LiScVS4 [P2/m]; DFT (PBEsol); ΔHf -1.31 eV atom⁻¹
cobalt (Co) [Fm-3m, no. 225]; DFT (PBEsol); density 9.392 g/cm3; avg. NN distance rNN 2.452 Å; lattice parameter along the a axis 3.467 Å; average distance from the Co site to its 12 nearest neighbors 2.452 Å [measured: density 8.7 g/cm³ (β, fcc (A1), 291 K), a = 3.545 Å (fcc, bulk)]
wurtzite indium antimonide [P6_3mc, no. 186], +2.4% strain applied along the [1-100] axis; DFT (PBE); computed E_gap 0.00 eV [measured: unstrained InSb (F-43m): band gap 0.17 eV (298 K)]
Cu2AlSn [P-6m2, no. 187], cell parameters taken from Au2AlSn; DFT-LDA (remark: doubtful); D(E) averaged from about 0.2 eV below to about 0.2 eV above EF 0.336 states/eV per atom
Ga3AlO6 [R3, no. 146], (0001) biaxial strain, ε = +0.8%; r2SCAN meta-GGA; me* 0.29 m₀
PtInPb [Imma, no. 74]; PET-OMat-S (machine-learned potential); ΔHf -0.22 eV atom⁻¹
iron(II) oxide (FeO) [I-4m2, no. 119]; DFT-LDA; ΔHf -1.06 eV atom⁻¹ [measured: FeO (Fm-3m): formation enthalpy -272 kJ/mol, or -1.41 eV/atom]
Cu2GeSiO6 [R3, no. 146]; DFT-LDA; D(E) averaged from about 0.2 eV below to about 0.2 eV above EF 0.595 states/eV per atom; spin polarization ratio near the Fermi energy -100 %; largest atomic spin magnetic moment 0.622 Bohr magnetons
L10 iron platinum; PET-OMat-S (machine-learned potential); ΔHf -0.23 eV atom⁻¹ [measured: formation enthalpy -45.9 kJ/mol (give or take 0.02)]
Cu2NF [P-4m2, no. 115]; PET-MAD-S 1.6 (machine-learned potential); frequency of the lowest Γ-point optical mode (negative values denote imaginary frequencies) 45.29 cm^-1
Fe7PtMnNi5 [P4mm, no. 99]; DFT (PBEsol) (remark: doubtful); computed E_gap 0.00 eV
ZrSSe, sheet, +1.6% biaxial strain in its plane; vdW-DF-C09; harmonic average of the effective mass of holes over crystal directions 0.203 m₀; energy relative to the unstrained structure 5.731 meV/atom; mean in-plane stress (σxx + σyy)/2 (negative in compression) 1.409 N/m